First-principles data

SCAN predicts that ruthenium nickel germanide (RuNi2Ge) (Fm-3m) (same cell size and shape as RuNi2Sn) has a magnetization M of 0.62 μ_B/atom.
DFT-PBEsol predicts that intermetallic CoNiCu (I4mm) (-2% (100) biaxial strain) has a magnetization M of 0.71 μ_B/atom.
rev-vdW-DF2 predicts that monoclinic MnSb2S4 (C2/m) (+1.5% biaxial strain in the (001) plane, other dimensions held) has a magnetization M of 0.71 μ_B/atom.
DFT-PBE predicts that strontium barium rhodium oxide (SrBaRhO4) (I4mm) (-2.4% (001) biaxial strain) (remark: doubtful) has a magnetization M of 0.11 μ_B/atom.
DFT-PBEsol predicts that Nb1 O2 Se2 V1 (Cmmm) has a magnetization M of 0.00 μ_B/atom.
DFT (r2SCAN) predicts that Cd2 Mn1 Se1 Te2 (Imm2) (-2% (001) biaxial strain) has a magnetization M of 0.83 μ_B/atom.
DFT (LDA) gives hafnium niobium chromium nitride (Hf2Nb2CrN5) (I4/mmm) (+2.4% (001) biaxial strain) a magnetization M of 0.19 μ_B/atom.
RPBE gives manganese cobalt telluride (MnCoTe2) (P-3m1) a magnetization M of 1.47 μ_B/atom.
DFT (r2SCAN) gives titanium niobium chromium nitride (Ti3Nb2Cr3N8) (Pm) a magnetization M of 0.40 μ_B/atom.
DFT (LDA) gives lead cerium tungsten sulfide (Pb2CeWS6) (P4/mmm) (remark: doubtful) a magnetization M of 0.00 μ_B/atom.
DFT (r2SCAN) predicts that intermetallic CoNiCu2 (P3m1) has a magnetization M of 0.57 μ_B/atom.
DFT-PBEsol predicts that intermetallic NiFe (R-3m) has a magnetization M of 1.55 μ_B/atom. Experimentally, Fe0.5Ni0.5 (alloy, Fm-3m) has a saturation moment per atom of 1.65 μB (magnetisation).
PBE+U predicts that intermetallic GdRh2Pt2 (Fddd) has a magnetization M of 1.40 μ_B/atom.
DFT-PBE predicts that rutile MnF2 (P42/mnm) has a magnetization M of 0.00 μ_B/atom.
DFT-PBEsol gives tetragonal perovskite SrRuO3 (I4/mcm) a magnetization M of 0.32 μ_B/atom. Experimentally, SrRuO3 (orthorhombic) has a saturation moment per atom of 0.28 μB (low temperature).
DFT-PBEsol predicts that μ-Mo6Co7 ((0001) in-plane biaxial strain of +1.6%, no out-of-plane cell relaxation) has a magnetization M of 0.14 μ_B/atom.
DFT (r2SCAN) gives Ba3Co2MoO9 (P63/mmc) a magnetization M of 0.00 μ_B/atom.
DFT-PBEsol predicts that lead ruthenium oxide (PbRuO3) (Pm-3m) (remark: doubtful) has a magnetization M of 0.29 μ_B/atom.
DFT (LDA) predicts that chromium molybdenum oxide (Cr2MoO9) (P4/mmm) has a magnetization M of 0.05 μ_B/atom.
DFT-PBE gives fcc Fe (remark: not the ground state) a magnetization M of 1.11 μ_B/atom. Experiment gives Fe (fcc, Fm-3m) a saturation moment per atom of 2.5 μB (film, metastable fcc, epitaxial, high-spin, lattice constant 3.65 A).
DFT-PBEsol predicts that intermetallic Mn3Fe3Pb2 (P-6m2) (same cell size and shape as Mn3Fe3Sn2) has a magnetization M of 1.38 μ_B/atom.
DFT-PBEsol gives spinel HgCr2S4 (uniaxially strained by -2% along [110]) (remark: doubtful: the k-mesh, or the interpolation on it, may be too coarse) a magnetization M of 0.85 μ_B/atom. In experiments on unstrained HgCr2S4 (spinel, Fd-3m), the saturation moment per atom is 0.757 μB (4 K).
DFT (LDA) predicts that intermetallic RuAg (P-6m2) (same cell size and shape as CoAg) has a magnetization M of 0.00 μ_B/atom.
DFT (r2SCAN) gives Hf2TiVO8 (C2/m) (-2.4% biaxial strain in the (001) plane) a magnetization M of 0.08 μ_B/atom.